Calculated properties

crystal  symmetry  theory  remark  estimated energy of the first Ce³⁺ 4f–5d absorption band [eV]
BaS4SiSr  P21/m, No. 11  PBEsol ΔSCF, scaled to measurement  -  3.20
GdISe  Pmmn, No. 59  PBEsol ΔSCF, scaled to measurement  -  3.06
cesium strontium bromide Cs3Sr2Br7  I4/mmm, No. 139  r2SCAN+U ΔSCF, scaled to measurement  in a strongly distorted host  3.51
Ba5(PO4)3Cl  P63/m  r2SCAN+U ΔSCF, scaled to measurement  -  3.78